DFT results

| Crystal | Space group | experiment | Functional | Volume [Å³/atom] |
|---|---|---|---|---|
| Ag3AuSe2 | R-3m | Ag3AuSe2 (I4132): volume = 20.62 Å³/atom (diffraction) | MACE-MPA-0 (machine-learned potential) | 30.5 |
| Sn7S2Se2Te3 | C2/m | - | r2SCAN meta-GGA | 28.7 |